First-principles data

Ti6BC3 (Amm2, No. 38), at the lattice parameters of Mo6BC3 by r²SCAN -> average DOS within approximately ±0.2 eV of the Fermi level 0.725 states/eV per atom
Ga3As2Sb (Imm2, No. 44), (001) in-plane biaxial strain of +1.5% by GGA-PBEsol -> a-axis lattice constant 4.175 Å, length of lattice vector b 12.51 Å, unit cell dimension c 5.726 Å, mass per unit volume 5.339 g/cm3, mean NN distance 2.492 Å, shortest Ga–X distance (X in the first shell) 2.467 Å
ScTlS2 (P6_3/mmc, No. 194), (10-10) in-plane biaxial strain of +1.2% by GGA-PBE -> εs 35
CuPt-ordered InP0.5As0.5 by PET-OMat-S+D3(BJ) (machine-learned potential) -> B0 59 GPa
Ca2SnPI3 (P4/mmm, No. 123) by PET-OMat-S (machine-learned potential) (remark: without LO-TO splitting) -> highest optical phonon frequency at Γ 186 cm⁻¹
Ge2Bi2Te5 (Cm), +1% biaxial strain in the (010) plane by PET-OMAD-S (machine-learned potential) -> volume 32 A^3/atom
Cs3YV2O8 (P-3m1, No. 164) by PBE+U -> max. atomic spin moment ms 0.000 μ_B
ordered Ta0.5Nb0.5N (P-6m2, No. 187), +1.2% strain applied along the [1-100] axis by WC -> volume 11 A^3/atom
YNbO4 (yttrium niobate) (Pmn2_1, No. 31) by LAK -> computed electronic band gap 3.2 eV; vs expt.: YNbO4 (C2/c): band gap = 4.1 eV (powder, absorption edge and luminescence excitation)
Mg3PAs (Pmm2, No. 25), (010) in-plane biaxial strain of -1.5% by DFT-LDA -> computed direct band gap 1.047 eV
ordered Mg0.5Zn0.5O (P4/mmm, No. 123), +3% biaxial strain parallel to (001), zero out-of-plane strain by GGA-PBEsol (remark: without LO-TO splitting) -> highest optical phonon frequency at Γ 486 cm⁻¹
ordered TiTa0.5Nb0.5O4 (Pm, No. 6) by GGA-PBEsol -> a-axis lattice constant 4.728 Å, length of lattice vector b 2.962 Å, unit cell dimension c 9.476 Å, mass per unit volume 6.227 g/cm3, mean NN distance 1.968 Å, lattice angle β of the conventional cell 90.05 °
defect chalcopyrite CdGa2Se4 (I-4) by PET-OMat-S (machine-learned potential) -> volume 27 A^3/atom; vs expt.: volume = 25.28 Å³/atom (diffraction)
Sn2GeSeTe2 (P-3m1, No. 164), shear strain of +2.4% between the [0001] and [1-100] directions by GGA-PBE -> energy difference ΔE with respect to the unstrained lattice 2.539 meV atom⁻¹, shear component of the stress tensor 1.167 GPa
Gd2NiGa12 (P4/nbm, No. 125) by PBE+U -> net spin moment 0.0 Bohr magnetons per atom
In6PAs2Sb3 (Cm, No. 8) by MACE-MPA-0 (machine-learned potential) -> softest optical mode frequency at q = 0 (negative if unstable) 13.77 cm⁻¹
NaNb4O5F (P4/mmm, No. 123), (001) in-plane biaxial strain of +2% by r²SCAN -> average DOS within approximately ±0.4 eV of the Fermi level 0.212 states/eV per atom, average in-plane stress (tensile positive) 9.075 GPa
ordered Al0.5Ga0.5Sb0.5As0.5 (Cm, No. 8) by r²SCAN -> formation energy -0.3 eV/atom
Ta3MoO8 (Immm, No. 71), external pressure of 20 GPa by GGA-PBEsol (remark: doubtful) -> max. atomic spin moment ms 0.868 μ_B
VC (vanadium carbide) (Fm-3m, No. 225), at the lattice parameters of TiC by rev-vdW-DF2 -> average DOS within approximately ±0.2 eV of the Fermi level 0.688 states/eV per atom, average Fermi velocity 4.019 10⁵ m/s
Sn3Se4Te2 (P-3m1, No. 164) by rev-vdW-DF2 -> formation energy -0.3 eV/atom
ordered Cd0.8Zn0.2O (R-3m, No. 166), (0001) in-plane biaxial strain of +0.8% by GGA-PBEsol -> lattice strain Δd/d0 of the (0001) planes -0.835 %
WCrS4 (P-6m2, No. 187) by rVV10 -> mass per unit volume 5.692 g/cm3, mean NN distance 2.381 Å, a-axis lattice constant 3.156 Å, unit cell dimension c 12.31 Å, average distance from the W site to its 6 nearest neighbors 2.429 Å
ordered HTa0.5Nb0.5O3 (R32, No. 155) by DFT-LDA -> volume 9 A^3/atom
FeNiGe2O6 (R-3) by RPBE (remark: not the ground state; doubtful: it includes the strain energy of another functional's geometry) -> formation energy -1.1 eV/atom
rock-salt zirconium nitride, (110) in-plane biaxial strain of +3% by GGA-PBEsol -> softest optical mode frequency at q = 0 (negative if unstable) 418.0 cm⁻¹
CrTaS4 (P-6m2, No. 187) by DFT-LDA (remark: doubtful: a missing or small moment may come from starting with too little spin, or none) -> average DOS within approximately ±0.2 eV of the Fermi level 0.435 states/eV per atom
Sr2Ti2O3Se3 (Cmmm, No. 65), external pressure of 4.5 GPa by PET-MAD-S 1.6 (machine-learned potential) -> volume 18 A^3/atom
ScAl2Sb3 (P-6m2, No. 187) by GGA-PBE -> average DOS within approximately ±0.2 eV of the Fermi level 0.455 states/eV per atom
Na2ReMoO6 (R-3, No. 148), shear strain of +3.6% between the [1-100] and [0001] directions by r2SCAN+rVV10 -> average DOS within approximately ±0.2 eV of the Fermi level 0.278 states/eV per atom
Hf2TiNb2N5 (Immm, No. 71), (010) in-plane biaxial strain of +2.25% by r²SCAN -> average DOS within approximately ±0.2 eV of the Fermi level 0.426 states/eV per atom
LaY4As5 (R-3m, No. 166) by SevenNet-0 (machine-learned potential) -> elastic constant C44 43.10 GPa